DFT (LDA) gives V2Co3Ni (space group Cmmm) a volume of 10.5 Å³ per atom.

HISS+SOC gives Ag3Sb (space group Pmmn) a calculated band gap of 0.00 eV. Experiment gives Ag3Sb (phase not stated) a band gap of 0 eV (metallic, no gap).

DFT-PBEsol gives Ag2CdGeTe4 (space group I-42m) a lowest optical phonon at the zone centre (negative if imaginary) of 27.23 cm⁻¹.

DFT-PBEsol predicts that η-Mn3N2 (space group I4/mmm) (+3% biaxial strain in the (001) plane, other dimensions held) has a magnetic moment of 0.00 μB per atom.

hybrid DFT (HSE06) gives Mg2HgN2 (space group C2/m) a calculated smallest direct gap of 2.573 eV, a shear modulus (Hill average) of 36.71 GPa, a Young's modulus (Hill average) of 96.17 GPa, a Poisson's ratio (Hill average) of 0.310, a longitudinal speed of sound in a polycrystal of 4.643 km/s and a transverse speed of sound in a polycrystal of 2.436 km/s.

hybrid DFT (HSE06) predicts that rutile iridium(IV) oxide (-2% axial strain in the [100] direction) has a lowest optical phonon at the zone centre (negative if imaginary) of 191.4 cm⁻¹.

N12 predicts that Sb3AsNb4O16 (space group P1) has a calculated smallest direct gap of 2.278 eV.

DFT-PBEsol gives In2Al3GaAs4P2 (space group Cm) (at 2 GPa) a lowest optical phonon at the zone centre (negative if imaginary) of 30.05 cm⁻¹.

PET-OMAD-S (machine-learned potential) predicts that 21R-carborundum has a mean lattice thermal conductivity at 300 K of 380.3 W/(m K), a lattice thermal conductivity across the c axis at 300 K of 415.9 W/(m K), a lattice thermal conductivity along the c axis at 300 K of 309.3 W/(m K) and a mean lattice thermal conductivity at 300 K with a single isotope of each element of 427.4 W/(m K). Experiment gives SiC (4H, P63mc) a thermal conductivity of 345 W/(m K) (single crystal, along c, 300 K, semi-insulating). Experiment gives SiC (hexagonal α, P63mc) a thermal conductivity of 490 W/(m K) (single crystal, in the basal plane, 298 K). Experiment gives SiC (α, P63mc) a thermal conductivity of 490 W/(m K) (300 K).

DFT-PBEsol predicts that Ag2CdSiS4 (space group Pmn2_1) ((010) plane strained biaxially by +1.6%) has a calculated smallest direct gap of 0.987 eV. Experiment gives unstrained Ag2CdSiS4 (Pmn21) a band gap of 2.56 eV (powder, diffuse reflectance).

MACE-MPA-0 (machine-learned potential) predicts that Ga5AlP4Sb2 (space group Pmm2) (+0.75% biaxial strain in the (001) plane) has a lowest optical phonon at the zone centre (negative if imaginary) of 52.87 cm⁻¹.

DFT-PBEsol predicts that Pt7Ni (space group Fm-3m) (remark: without LO-TO splitting) has a highest zone-center phonon of 214 cm⁻¹.

PET-MAD-S 1.6+D3(BJ) (machine-learned potential) gives CdThBr6 (space group C2/m) a lowest optical phonon at the zone centre (negative if imaginary) of 39.78 cm⁻¹.

optPBE-vdW gives ZrTi4VN6 (space group P3m1) a density of states within about 0.4 eV of the Fermi level of 0.520 states/eV per atom.

r2SCAN+rVV10 gives Sn3O4 (space group P21/c) (+1% uniaxial strain along [001]) a longest distance from O to its first shell of neighbours of 2.111 Å and a mean transverse strain of -0.392 %.

DFT (r2SCAN) predicts that BeZn4Se2Te3 (space group Cm) has a hole mass (harmonic mean over directions) of 0.390 m_e.

DFT (r2SCAN) predicts that KNaSn2Bi2 (space group P4mm) has a calculated band gap of 0.00 eV.

DFT (r2SCAN) predicts that AgAlTe2 (silver aluminum ditelluride) (space group I-42d) ((110) plane strained biaxially by +1.6%) has a static dielectric constant of 9.7.

DFT-PBEsol predicts that Sn3PbS8 (space group P422) has a density of states within about 0.4 eV of the Fermi level of 0.072 states/eV per atom, a shear modulus (Hill average) of 23.17 GPa, a Young's modulus (Hill average) of 61.61 GPa, a highest zone-centre vibration of the computed cell of 471.6 cm⁻¹, a Poisson's ratio (Hill average) of 0.330 and a longitudinal speed of sound in a polycrystal of 4.206 km/s.

DD-r2SCANH gives KAg2VO4 (space group I-42m) (external pressure of 2.5 GPa) a calculated band gap of 3.10 eV.

DFT (r2SCAN) gives TlGeI3 (space group R-3) (at the lattice parameters of TlSnI3) a lowest optical phonon at the zone centre (negative if imaginary) of 12.66 cm⁻¹.

DFT (r2SCAN) gives NaLi2N9 (space group C2/m) a mean electronic relative permittivity of 2.582 and a long-wavelength refractive index (mean over directions) of 1.607.

DFT-PBEsol gives MgV2O6 (magnesium metavanadate) (space group Amm2) a volume of 14.9 Å³ per atom. As measured, MgV2O6 (C2/m) has a volume of 11.28 Å³/atom (diffraction).

hybrid DFT (HSE06) gives PdAg7 (space group Fm-3m) a density of states within about 0.2 eV of the Fermi level of 0.202 states/eV per atom.